Task: estimate the r2SCAN result for As₃PbPd₄Sr₂ in P4̄m2, no. 115 (ε_biax = -1.5% in the (110) plane).
Answer: density of electronic states g(E) within roughly 0.2 eV on either side of the Fermi level 0.524 states/eV per atom and mean in-plane stress σ∥ (positive = tensile) -1.667 GPa

Q: What does PBEsol give for cesium hexafluorobromate(V) in R3̄m, no. 166 (uniaxial strain ∥ [0001]: -1.5%) (remark: doubtful)?
A: The me* is 2.08 m0.

Q: What does PBEsol give for Ga₃Ir₂Mg₂ in C2/m, no. 12?
A: The density of electronic states g(E) within roughly 0.2 eV on either side of the Fermi level is 0.380 states/eV per atom.

Task: estimate the PBEsol+SOC result for Cd₃Ga₃PdSn₂ in P6̄2m, no. 189 (remark: doubtful).
Answer: density of electronic states g(E) within roughly 0.2 eV on either side of the Fermi level 0.386 states/eV per atom

Task: estimate the B1WC result for C12H18Cd2Cl4N6S2 in P-1.
Answer: calculated direct band gap 4.399 eV

Q: What does AM05 give for Al₂Fe₂PdRhTi₂ in P4̄m2, no. 115 (remark: doubtful)?
A: The net magnetization is 0.00 μB per atom.

Q: What does rVV10 give for CdAsI in P21/m (-1.5% biaxial strain in the (001) plane)?
A: The length of lattice vector a is 4.458 Å, the b lattice parameter is 4.096 Å, the c is 11.49 Å, the crystal density is 5.070 g/cm^3, the average distance from each atom to its closest neighbor is 2.688 Å and the minimum first-shell coordination distance d_min of Cd is 2.686 Å.

Q: What does r2SCAN give for CuZr in Cm, no. 8 (uniaxial strain ∥ [001]: -3%)?
A: The d_max from Zr to its first coordination shell is 3.391 Å and the average Poisson strain is 1.285 %.

Task: estimate the MACE-MPA-0 (machine-learned potential) result for Ca3GeO5 in P-43m.
Answer: bulk modulus 96 GPa

Task: estimate the HSE06 result for C₃LuSc₃ in Cc, no. 9 (remark: doubtful: it includes the strain energy of another functional's geometry).
Answer: enthalpy of formation -0.58 eV/atom

Q: What does rigid-ion Morse (force field) give for BaO₁₂Sr₃Zr₄ in P4̄2m, no. 111 (ε_biax = +1% in the (001) plane)?
A: The energy difference ΔE with respect to the unstrained lattice is 2.835 meV/atom and the mean in-plane stress σ∥ (positive = tensile) is 3.114 GPa.

Task: estimate the MACE-MPA-0 (machine-learned potential) result for AsBa₂Cs₂P in P4mm, no. 99.
Answer: enthalpy of formation -0.70 eV/atom

Task: estimate the r2SCAN result for Fr3CuAg2P2 in C2/m.
Answer: enthalpy of formation -0.35 eV/atom

Q: What does HSE06 give for CaCoO₈S₂ in C2/m, no. 12 (uniaxial strain ∥ [100]: -1%)?
A: The length of lattice vector a is 8.005 Å, the b lattice parameter is 5.236 Å, the c is 7.135 Å, the crystal density is 3.237 g/cm^3, the average distance from each atom to its closest neighbor is 1.581 Å and the minimum first-shell coordination distance d_min of O is 1.446 Å.

Q: What does r2SCAN+D3(BJ) give for Ga₂SSe in P3̄m1, no. 164 (remark: without LO-TO splitting)?
A: The top zone-centre optical mode is 347 cm-1.
When GaSe0.5S0.5 (alloy, layered hexagonal, P63/mmc) is measured, the highest zone-centre phonon is 340 cm⁻¹ (Raman spectroscopy).

Q: What does optPBE-vdW give for MgCdRh8Zn4Sn2 in I4/mmm (on the lattice of MgCdRh8Zn4Ge2)?
A: The density of electronic states g(E) within roughly 0.4 eV on either side of the Fermi level is 0.358 states/eV per atom.

Q: What does MVS give for phosphorus(III) fluoride in P6₃, no. 173 (P = 4 GPa)?
A: The me* is 1.73 m0.

Task: estimate the PBEsol result for MoN₄Ti₂Zr in R3m, no. 160 (ε_biax = -1% in the (0001) plane).
Answer: calculated Eg 0.00 eV

Q: What does OFR2 give for GeMoSi₂Ti₄ in Imm2, no. 44 (remark: doubtful: it includes the strain energy of another functional's geometry)?
A: The enthalpy of formation is -0.43 eV/atom.

Q: What does TPSSh give for AlAs₄B₂Ga in P1, no. 1?
A: The calculated Eg is 1.08 eV.

Task: estimate the WC result for Au₃Ni₄ in I4/mmm, no. 139 (non-spin-polarized).
Answer: calculated Eg 0.00 eV

Q: What does PBEsol+D3(BJ) give for CuIn₂S₄ in P6₃mc, no. 186?
A: The net magnetization is 0.00 μB per atom.

Q: What does LDA give for TlSe-type GaInSe₂ in I4/mcm, no. 140 (uniaxial strain ∥ [110]: +1.6%)?
A: The average volume per atom is 24.0 Å^3/atom.

Q: What does r2SCAN give for Ag2CuAl4 in R3m (-3% biaxial strain in the (0001) plane, other dimensions held)?
A: The average distance from each atom to its closest neighbor is 2.658 Å, the minimum first-shell coordination distance d_min of Ag is 2.747 Å and the d_max from Ag to its first coordination shell is 2.804 Å.

Q: What does PBEsol give for GdPd2Si2 in I4/mmm (-1.5% uniaxial strain along [001])?
A: The density of electronic states g(E) within roughly 0.2 eV on either side of the Fermi level is 0.527 states/eV per atom, the spin polarisation of the electronic states near the Fermi level is -12.85 %, the largest local spin magnetic moment μ_spin is 7.004 Bohr magnetons, the energy difference ΔE with respect to the unstrained lattice is 1.684 meV/atom and the uniaxial stress (tension positive) is -1.866 GPa.

Task: estimate the r2SCAN result for Fe₃Mn₂Pd₃ in R3̄m, no. 166 (remark: not the ground state).
Answer: net magnetization 2.21 μB per atom

Task: estimate the BEEF-vdW result for AsCuEu in I4₁md, no. 109.
Answer: density of electronic states g(E) within roughly 0.2 eV on either side of the Fermi level 1.196 states/eV per atom, spin polarisation of the electronic states near the Fermi level 98.86 % and largest local spin magnetic moment μ_spin 6.575 Bohr magnetons
Measurements on AsCuEu (P63/mmc) find an ordered moment of 6.95 μB (for Eu, at 1.5 K, by neutron diffraction, on a powder).

Task: estimate the GAM result for Fe₅MnNiPt in Amm2, no. 38.
Answer: average volume per atom 13.0 Å^3/atom

Q: What does r2SCAN give for CoNi₃Si₄ in Pmc2₁, no. 26 (ε_biax = -1.5% in the (001) plane)?
A: The length of lattice vector a is 6.391 Å, the b lattice parameter is 5.575 Å, the c is 5.213 Å, the crystal density is 6.211 g/cm^3, the average distance from each atom to its closest neighbor is 2.252 Å and the minimum first-shell coordination distance d_min of Ni is 2.259 Å.

Task: estimate the LDA result for Fe₂Pt in Fd3̄m, no. 227 (up-up-down-down spin configuration).
Answer: density of electronic states g(E) within roughly 0.2 eV on either side of the Fermi level 1.525 states/eV per atom, largest local spin magnetic moment μ_spin 1.809 Bohr magnetons and ΔE vs. the FM-start solution 149.7 meV per Fe atom

Q: What does MS1 give for chalcopyrite CdSiAs2 in I-42d?
A: The enthalpy of formation is -0.12 eV/atom.
In experiments on CdSiAs2 (I-42d), the formation enthalpy is -74.5 kJ/mol, or -0.193 eV/atom.

Q: What does PBEsol give for ZrMo3V2N6 in P3m1?
A: The average volume per atom is 9.7 Å^3/atom.